At the PBE level, titanium nitride(001) (19.1 Å film) shows a work function of 2.95 eV. Experimentally, TiN (Fm-3m) has a work function of 3.75 eV.
According to r2SCAN, MoW₂(110) [Cmme, no. 67] (3.8 Å film) has a work function of 4.16 eV.
At the PBEsol level, a thin (112̄0)-oriented layer of tantalum hemicarbide (about 8 Å thick, with Hf for the outermost Ta) shows a work function of 3.28 eV.
At the WC level, the (10-10) surface of C14 SrMg2 [P63/mmc] (11.1 Å film) shows a work function of 2.78 eV.
At the PBE level, the (10-10) surface of NiFe [R-3m] (5.8 Å film) shows a work function of 4.55 eV.
At the PBEsol level, the (10-10) surface of Pd2Si [P-62m] (5.6 Å film) shows a work function of 4.76 eV. Experiment gives Pd2Si (P-62m) a work function of 5.1 eV (approximate mid-value of reported values).
According to LDA, a 2D sheet of rhombohedral zinc indium sulfide (1 layer) (remark: doubtful) has a work function of 4.62 eV.
According to LDA, a thin (110)-oriented layer of boron phosphide (about 8 Å thick, with Sb for the outermost P) has a work function of 4.41 eV.
At the PBEsol level, MnMo(010) [Cmmm, no. 65] (12.7 Å film) shows a work function of 4.69 eV.
At the WC level, the (110) surface of LaSb2 [Cmce] (8.9 Å film) shows a work function of 3.26 eV.
At the PBE level, arsenic on the tellurium site in a sheet of Sb₂Se₂Te (25% As) shows a work function of 5.45 eV.
According to HSE06, WSiGe(0001) [P3₂12, no. 153] (8.9 Å film) (remark: doubtful) has a work function of 4.37 eV.
At the PBE+U level, GaCo₂LiO₄(010) [C2/m, no. 12] (5.7 Å film) shows a work function of 4.49 eV.
According to PBEsol, a (100) film of CoCu4 (about 7 Å thick ({211} on the underlying cubic axes), with Al for the outermost Cu) has a work function of 4.45 eV.
According to RPBE, a thin (101̄0)-oriented layer of diniobium carbide (about 8 Å thick, with Mo for the outermost Nb) has a work function of 3.55 eV.
According to LDA, Au₂Ti(110) [I4/mmm, no. 139] (12.1 Å film) has a work function of 4.99 eV.
According to r2SCAN, C40 chromium disilicide(0001) (8.4 Å film) has a work function of 4.16 eV. When CrSi2 (P6222) is measured, the work function is 3.78 eV.
At the r2SCAN level, W₂Si₃Ge(010) [Amm2, no. 38] (4.6 Å film) shows a work function of 4.55 eV.
According to r2SCAN, SnCuNi₂(100) [Ama2, no. 40] (6.4 Å film) has a work function of 4.71 eV.
At the WC level, Ti₃N₂(0001) [R3̄c, no. 167] (9.5 Å film) shows a work function of 4.28 eV.
At the PBE level, a (100) film of TiCu (about 8 Å thick, with Co for the outermost Cu) shows a work function of 3.75 eV.
According to PBE+D3(BJ), Sn₅Li₂(100) [P4/mbm, no. 127] (5.1 Å film) has a work function of 3.71 eV.
According to r2SCAN, Cu₃Ni₂(101̄1) [R3̄m, no. 166] (6.4 Å film) has a work function of 4.69 eV.
According to PBEsol, NiAgSrAs₂(100) [I4̄m2, no. 119] (6.4 Å film) has a work function of 3.87 eV.
At the LDA level, a 2D sheet of 1T-vanadium ditelluride (2 layers) (remark: doubtful) shows a work function of 4.79 eV. Experimentally, VTe2 (P-3m1) has a work function of 4.7 eV (film, 1 layer, (001) face, 300 K, synchrotron photoemission).
At the LDA level, AgMg(110) [Pm3̄m, no. 221] (6.9 Å film) shows a work function of 4.21 eV.
According to PBE, PtRu₂(001) [Immm, no. 71] (12.4 Å film) has a work function of 4.32 eV.
According to PBE, the (101) surface of LaRu2P2 [I4/mmm] (11.3 Å film) has a work function of 4.73 eV.
According to PBEsol, arsenic on the selenium site in a sheet of niobium diselenide (5.56% As) (remark: doubtful: the cells may differ in a second way, such as a distortion that only some of them made, so their differences needn't come from the stated change) has a work function of 5.53 eV.
According to r2SCAN, GaInN₂(112̄0) [R3̄m, no. 166] (9.4 Å film) has a work function of 4.79 eV.
At the LDA level, a thin (110)-oriented layer of RuAl (about 8 Å thick, with Ga for the outermost Al) shows a work function of 4.96 eV.
At the LDA level, NiCoSi₂(010) [Pmn2₁, no. 31] (15.4 Å film) shows a work function of 5.11 eV.